AgIn5, (010)-cut slab, approximately 13 Å thick, with Pb on the outermost In sites by HSE06 (remark: doubtful) → density of states within about 0.2 eV of the Fermi level 0.398 states/eV per atom
L12 TaRh3 by r²SCAN+D3(BJ) → volume 14.2 Å³/atom; vs measured: volume = 14.38 Å³/atom (diffraction)
triclinic YSc2Hf3C5N (space group P1) by r2SCAN → density 8.408 g/cm³, mean distance to the nearest neighbour 2.291 Å, lattice constant a 5.741 Å, lattice constant b 5.743 Å, lattice constant c 5.780 Å, mean distance from N to its 6 nearest neighbours 2.333 Å
CsRb3Au4 (space group R-3m) by PET-OMat-S (machine-learned potential) → shear modulus (Hill average) 6.86 GPa, Young's modulus (Hill average) 17.22 GPa, elastic constant C11 20.97 GPa, elastic constant C12 7.03 GPa, elastic constant C13 7.44 GPa, elastic constant C33 19.87 GPa